Simulation summary

* NiO2H2 in Cm: r2SCAN+U+rVV10 V/N 7.4 Å^3/atom; vs lab value: NiO2H2 (P-3m1): volume = 7.80 Å³/atom (293 K, diffraction)
* Al2ZnKAs3 in P42/mmc: r2SCAN+rVV10 V/N 24.5 Å^3/atom